Simulation summary

| Formula | Space group | Case | Theory | Remark | Result | expt. |
|---|---|---|---|---|---|---|
| AgCuAl2 | P4/mmm | on the lattice of NiCuAl2 | DFT (LDA) | - | density of states within about 0.2 eV of the Fermi level 0.304 states/eV per atom; mean Fermi velocity 7.179 10⁵ m/s | - |
| MoSi2-type CuHf2 | I4/mmm | +1.6% biaxial strain in (001), no Poisson relaxation | DFT-PBEsol | - | density of states within about 0.2 eV of the Fermi level 0.556 states/eV per atom; mean Fermi velocity 3.802 10⁵ m/s; energy relative to the unstrained cell 7.901 meV/atom; mean in-plane stress, positive in tension 4.379 GPa | - |
| GeSb3ScTe7 | P3m1 | - | rev-vdW-DF2 | - | hole mass (harmonic mean over directions) 0.126 m_e | - |
| PdRuSi | P-62m | - | PET-OMat-S (machine-learned potential) | - | formation energy -0.4 eV/atom | - |
| SrCaMn2O6 | Fm-3m | on the lattice of SrCaTi2O6 | DFT-PBEsol | doubtful | density of states within about 0.2 eV of the Fermi level 0.358 states/eV per atom; spin polarisation near the Fermi level 77.77 % | - |
| KSbSe2 | P2/c | [001] axis strained uniaxially by +4.5% | PET-OMat-S (machine-learned potential) | - | energy relative to the unstrained cell 6.734 meV/atom; uniaxial stress, positive in tension 1.351 GPa | - |
| Li2NaO2Rb | Pmn2_1 | +2.4% strain along [001], no Poisson relaxation | DFT-PBEsol | - | hole mass (harmonic mean over directions) 1.828 m_e; energy relative to the unstrained cell 0.418 meV/atom; uniaxial stress, positive in tension 0.614 GPa | - |
| ordered Si0.5Ge0.5 | Imm2 | biaxially strained by +0.5% in the (010) plane | GFN1-xTB (tight binding) | - | volume 23 Å³/atom | - |
| AsO3Pb | Fm-3m | at a pressure of 8 GPa | DFT-PBE | - | calculated band gap 0.5 eV | - |
| β-GaInO3 | - | - | DFT-PBE | - | volume 13 Å³/atom | GaInO3 (P63/mmc): volume = 11.42 Å³/atom (diffraction) |
| ordered Sn0.125Si0.875 | I-42m | - | PET-MAD-S 1.6 (machine-learned potential) | - | shear modulus (Hill average) 48.20 GPa; Young's modulus (Hill average) 120.2 GPa; elastic constant C11 126.6 GPa; elastic constant C12 55.66 GPa; elastic constant C13 55.79 GPa; elastic constant C33 125.8 GPa | - |
| B3N4Sb | Imm2 | - | r²SCAN+rVV10 | doubtful: it includes the strain energy of another functional's geometry | formation energy -0.1 eV/atom | - |